Calculated properties

RPBE run on defect chalcopyrite CdIn₂Te₄ finished: lattice parameter a = 6.567 Å, unit-cell edge length c = 12.929 Å [experiment: a = 6.2 Å]
r2SCAN-L run on Ba₃GeS₅ (#62) finished: mean atomic volume = 28 A^3/atom [experiment: volume = 27.49 Å³/atom (296 K, diffraction)]
rev-vdW-DF2 run on ZrSnS3 (Pnma) finished: formation energy per atom = -1.2 eV/atom
RPBE run on Be4B (P4/nmm) finished: shear modulus of a randomly oriented polycrystal = 145 GPa, Young's modulus (isotropic average) = 320 GPa, isotropic Poisson ratio ν = 0.101, C11 = 357 GPa, C12 = -11.3 GPa, C13 = 53.5 GPa [experiment: shear modulus = 135 GPa (ceramic, contains BeO and BeB2 impurities, some porosity), Poisson's ratio = 0.094 (ceramic, 1.5% voids)]
RPBE run on La₁₀OSe₁₄ (#142) finished: mean atomic volume = 28 A^3/atom [experiment: volume = 26.52 Å³/atom (153 K, diffraction)]
G0W0 from PBE run on melilite-type Sr₂MgSi₂O₇, on the r2SCAN structure finished: calculated smallest valence-to-conduction band separation at the same k-point = 7.74 eV
RPBE run on Ba5Nb4O15 (P-3m1) finished: high-frequency dielectric constant = 4.89
vdW-DF3-opt2 run on bertrandite Be₄Si₂O₇(OH)₂ finished: C33 = 226 GPa, C44 = 91.9 GPa, C66 = 61.0 GPa